First-principles data

Calculations on ZrCoCu2 (I4/mmm) with r2SCAN yield a volume per atom of 13.4 A^3/atom. With HSE06, we obtain for neutral V_P (next to 4 Ga) in In₂Ga₃P₃S₃ (#6) (33-atom supercell) (remark: doubtful: the k-mesh, or the interpolation on it, may be too coarse) a calculated maximum gap around the Fermi energy of 1.137 eV, a total spin magnetic moment of the cell of 0.000 Bohr magnetons and a largest local spin magnetic moment μ_spin of 0.000 Bohr magnetons. With r2SCAN, we obtain for neutral Al_Hf (site 2 of 5) in Hf₁₂ZrAl₃ (#123) (32-atom supercell) a mean density of states in a window of roughly ±0.4 eV centred on E_F of 0.924 states/eV per atom. With HISS, we obtain for Sn_Ge in germanium dioxide (#46) (dopant: Sn, 25%) a calculated maximum gap around the Fermi energy of 6.254 eV and a calculated HOMO-LUMO gap of 6.254 eV. In the lab, undoped GeO2 (rutile, P42/mnm) shows a band gap of 4.68 eV (10 K, optical absorption). Calculations on Ta₅Mo₃ (#123) with MACE-MPA-0 (machine-learned potential) yield a K_0 of 251 GPa. With SCAN+rVV10, we obtain for the (11-20) surface of ZrInSeS (R3m) (5.4 Å film) a calculated band-gap energy of 0.00 eV. With WC, we obtain for Ga substituting for Mg in wurtzite MgSe (P63mc) (1 in 24) (remark: doubtful: the moment doesn't fit the electron count, so bands are partly filled on this k-mesh) a calculated maximum gap around the Fermi energy of 1.972 eV and a calculated HOMO-LUMO gap of 0.000 eV. Experiment gives undoped MgSe (zincblende, F-43m) a band gap of 4.0 eV. Calculations on V2Ti2O7 (C2/m) with r2SCAN yield a unit cell dimension a of 6.216 angstrom, a cell parameter along the b axis of 8.449 angstrom, a lattice constant c of 5.092 angstrom, a ρ_calc of 3.892 g cm⁻³, an average nearest-neighbour interatomic distance of 1.857 angstrom and a conventional unit cell angle β of 98.83 degrees. With HSE06, we obtain for the (10-10) surface of Li3LaAs2 (P-3m1) (7.5 Å film) an EA of 2.97 eV. With LDA, we obtain for Si_Ge (site 4 of 4) in ordered Sn₀.₅Ge₀.₅ (#8) (substitution level 1/16) a mean density of states in a window of roughly ±0.4 eV centred on E_F of 0.117 states/eV per atom. Calculations on a (010) thin film of AuAsTe (roughly 8 angstroms thick, using the ordered phase's crystallographic axes) with LDA yield a mean density of states in a window of roughly ±0.2 eV centred on E_F of 0.346 states/eV per atom. With HSE06, we obtain for a neutral Zr vacancy (13-fold site) in Zr4Zn2In5 (P2/m) (33-atom cell, from the pure elements) (remark: doubtful: it includes the strain energy of another functional's geometry) a defect formation enthalpy ΔH_f of 2.35 eV. With r2SCAN, we obtain for Ca₃Nb₃Ir₆Al₂Zn (#22) an E_form of -0.64 eV per atom. Calculations on the (010) surface of CuSn₂As₃ (#9) (12.4-Å-thick slab) with LDA (remark: doubtful: it includes the strain energy of another functional's geometry) yield a surface energy of 0.73 J/m^2. Calculations on the (100) surface of KMnSb (#129) (11.4-Å-thick slab) with SCAN+rVV10 (remark: not the ground state) yield a net magnetization of 1.56 μ_B/atom. Calculations on Cs_Rb in Rb₂CoS₂ (#72) (substitution level 1/12) with HSE12 (remark: not the ground state) yield a calculated maximum gap around the Fermi energy of 3.530 eV, a calculated HOMO-LUMO gap of 3.530 eV, a total spin magnetic moment of the cell of 18 Bohr magnetons and a largest local spin magnetic moment μ_spin of 2.648 Bohr magnetons.